LAK run on orthorhombic ordered Sn₀.₁₂₅Ge₀.₈₇₅ [#38] finished: calculated band gap = 0.0 eV [measured: Sn0.125Ge0.875 (alloy, Fd-3m): band gap = 0.44 eV (film, 295 K, micro-photoluminescence peak of the direct band-edge emission)]
r2SCAN meta-GGA run on tetragonal Ni₆MgAlC₂ [#123], at 15 GPa finished: calculated band gap = 0.0 eV
WC run on tetragonal aluminum tantalate [#115] finished: calculated band gap = 3.0 eV
r2SCAN meta-GGA run on cubic ScPb₂BiO₆ [#225] finished: calculated band gap = 2.6 eV
GW (G0W0@PBE) run on orthorhombic KMgHBr₂ [#47] finished: calculated band gap = 6.3 eV
PBE0@PBE run on tetragonal indium niobate [#115], at 2 GPa finished: calculated band gap = 4.7 eV
HSE06@PBE run on beta-lead(II) oxide, +2.25% shear strain between [001] and [100] finished: calculated band gap = 3.0 eV [measured: unstrained PbO (massicot, Pbcm): band gap = 2.8 eV]
PBE0 run on tetragonal lead titanate, -2% biaxial strain in the (110) plane finished: calculated band gap = 3.8 eV
DFT (PBE) run on cobalt(II) bromide, free-standing 2D crystal, on the lattice of CoCl2 finished: calculated band gap = 0.0 eV
DFT-LDA run on rhombohedral Bi₃SbTe₆ [#160] finished: calculated band gap = 0.2 eV
DFT-LDA run on tetragonal LaAlSi [#109], +2.4% biaxial strain in the (001) plane, other dimensions held finished: calculated band gap = 0.0 eV
PBE+D3 run on tetragonal ordered Ge₂.₅Si₀.₅N₄ [#82] finished: calculated band gap = 2.0 eV
PBE0 run on zinc-blende beryllium oxide finished: calculated band gap = 9.4 eV [measured: BeO (P63mc): band gap = 10.59 eV (ground-state structure, not zinc-blende; at Γ)]
HSE06@PBE run on orthorhombic HfSnSi₂O₈ [#71] finished: calculated band gap = 4.1 eV
PBE0@PBE run on monoclinic ordered Sn₀.₂₅Si₀.₇₅O₂ [#10] finished: calculated band gap = 5.8 eV
GLLB-SC run on Mo4STe7 [Pm] finished: calculated band gap = 0.9 eV